Computed values

TiSn$_2$O$_4$ (Pbam, No. 55)
functional: r2SCAN+rVV10
V/N: 15.2 Å^3/atom

magnesium chromate(VI) (Cmcm, No. 63)
functional: r2SCAN+U
V/N: 12.1 Å^3/atom
experiment: volume 11.78 Å³/atom (diffraction)

YV31C32 (Pm-3m)
functional: r2SCAN meta-GGA
V/N: 9.1 Å^3/atom

RhZr$_2$Te$_6$ (P$\bar{3}$m1, No. 164)
functional: r2SCAN meta-GGA
V/N: 29.7 Å^3/atom

Ca$_2$Y$_4$O$_4$TeF$_6$ (I4/mmm, No. 139)
functional: r2SCAN meta-GGA
V/N: 15.1 Å^3/atom

Fe$_2$Ga$_2$S$_5$ (P6$_3$/mmc, No. 194)
functional: r2SCAN+rVV10
V/N: 18.8 Å^3/atom

LiSc$_6$RhBr$_{12}$ (R$\bar{3}$, No. 148)
functional: r2SCAN+rVV10
V/N: 26.2 Å^3/atom

ErCl2 (P63/mmc)
functional: vdW-DF-cx
V/N: 24.7 Å^3/atom

indium sesquioxide (Pnma, No. 62)
functional: r2SCAN meta-GGA
V/N: 11.9 Å^3/atom
experiment: In2O3 (R-3c): volume 12.61 Å³/atom (diffraction)

HfTi$_4$Ni$_{15}$ (P6$_3$/mmc, No. 194)
functional: r2SCAN meta-GGA
V/N: 11.6 Å^3/atom

UMg$_{15}$Hf$_{15}$VB$_{64}$ (P6/mmm, No. 191)
functional: GGA-PBEsol
V/N: 9.7 Å^3/atom

Dy$_2$Ru$_2$BeSi$_3$ (Amm2, No. 38)
functional: r2SCAN meta-GGA
V/N: 17.0 Å^3/atom

HgAl$_2$Te$_4$ (I$\bar{4}$2m, No. 121)
functional: r2SCAN meta-GGA
V/N: 32.7 Å^3/atom

Nb$_3$MoPdHg$_3$C$_2$ (P$\bar{3}$m1, No. 164)
functional: r2SCAN meta-GGA
V/N: 16.1 Å^3/atom

HfZrSi$_2$O$_8$ (I$\bar{4}$m2, No. 119)
functional: r2SCAN meta-GGA
V/N: 10.9 Å^3/atom

Ni$_8$Cu (Immm, No. 71)
functional: r2SCAN meta-GGA
V/N: 10.6 Å^3/atom

V2CdC (P-3m1)
functional: r2SCAN meta-GGA
V/N: 13.1 Å^3/atom

SrSmGaO4 (Pna21)
functional: rev-vdW-DF2
V/N: 13.1 Å^3/atom

Ba$_4$Hf$_2$C$_2$O$_7$ (Pmma, No. 51)
functional: r2SCAN meta-GGA
V/N: 17.8 Å^3/atom

VIn$_{15}$P$_{16}$ (I$\bar{4}$3m, No. 217)
functional: r2SCAN+rVV10
V/N: 25.2 Å^3/atom

ZnGa35N36 (P3m1)
functional: r2SCAN meta-GGA
V/N: 11.4 Å^3/atom

Pa$_2$MnCo$_5$B$_2$ (P4/mbm, No. 127)
functional: r2SCAN meta-GGA
V/N: 12.8 Å^3/atom

W$_4$BeB$_4$ (C2/m, No. 12)
functional: r2SCAN meta-GGA
V/N: 10.1 Å^3/atom

EuMn$_2$AsN (Cmcm, No. 63)
functional: r2SCAN meta-GGA
V/N: 16.3 Å^3/atom

Bi2(SeO3)2(SeO4) (C2/c)
functional: r2SCAN meta-GGA
V/N: 15.0 Å^3/atom
experiment: volume 14.59 Å³/atom (173 K, diffraction)

CmC$_6$ (Cmcm, No. 63)
functional: r2SCAN meta-GGA
V/N: 11.6 Å^3/atom

SrSc$_7$In$_7$HfF$_{48}$ (P1, No. 1)
functional: r2SCAN0
V/N: 16.1 Å^3/atom

bismuth orthovanadate (P$\bar{4}$, No. 81)
functional: r2SCAN meta-GGA
V/N: 13.0 Å^3/atom
experiment: BiVO4 (Pbcn): volume 13.44 Å³/atom (diffraction)

Nd$_3$Cu$_3$Sb$_4$ (R3m, No. 160)
functional: r2SCAN+rVV10
V/N: 25.7 Å^3/atom

SnTa$_3$O$_6$ (P6$_3$, No. 173)
functional: r2SCAN meta-GGA
V/N: 14.1 Å^3/atom

Ba$_3$Al$_4$Sb$_2$Si$_4$O$_{22}$ (P$\bar{3}$, No. 147)
functional: r2SCAN meta-GGA
V/N: 14.9 Å^3/atom

alpha-dicesium molybdate
functional: r2SCAN meta-GGA
V/N: 23.2 Å^3/atom
experiment: volume 23.15 Å³/atom (diffraction)